DFT results

Task: estimate the LDA result for MoNb2CN2 in P3m1.
Answer: average volume per atom 10.5 Å3/atom

Task: estimate the SevenNet-0 (machine-learned potential) result for Fe2CaSrO4 in I4/mmm.
Answer: average volume per atom 13.7 Å3/atom

Q: What does rSCAN give for WC-type niobium mononitride in P-6m2 (12 GPa)?
A: The average volume per atom is 10.7 Å3/atom.
Experimentally, NbN (P-6m2) at ambient pressure has a volume of 10.44 Å³/atom (diffraction).

Task: estimate the PBE result for AlRhMnTa in F-43m.
Answer: average volume per atom 14.1 Å3/atom

Task: estimate the PBEsol result for FeMnGe4 in I422 (-2% (100) biaxial strain).
Answer: average volume per atom 13.5 Å3/atom

Q: What does LDA give for ZnSiN2 (zinc silicon nitride) in P-6m2?
A: The average volume per atom is 11.2 Å3/atom.

Q: What does rev-vdW-DF2 give for BiMnTe3 in C2/m?
A: The average volume per atom is 29.9 Å3/atom.

Task: estimate the MACE-MPA-0 (machine-learned potential) result for NiCo2Si6 in P-3m1 (uniaxial strain ε = -2.4% along [0001]).
Answer: average volume per atom 12.9 Å3/atom

Task: estimate the rigid-ion Morse (force field) result for ZnMgO2 in P3m1 (+3.6% (0001) biaxial strain) (remark: doubtful: it relaxed to a cell whose proportions differ from the given one's by over 8%).
Answer: average volume per atom 10.7 Å3/atom

Task: estimate the EDIP (force field) result for 6H-silicon carbide (initial space group P63mc, form 2).
Answer: average volume per atom 10.4 Å3/atom
As measured, it has a volume of 10.36 Å³/atom (6-layer polytype, diffraction).

Q: What does r²SCAN give for BeNaSb in P6_3/mmc (-2.4% (0001) biaxial strain)?
A: The average volume per atom is 22.2 Å3/atom.
Experimentally, unstrained BeNaSb (P63/mmc) has a volume of 23.10 Å³/atom (diffraction).

Q: What does PBEsol give for NiZrSi2 in Pmn2_1 (+1.5% (100) biaxial strain)?
A: The average volume per atom is 14.3 Å3/atom.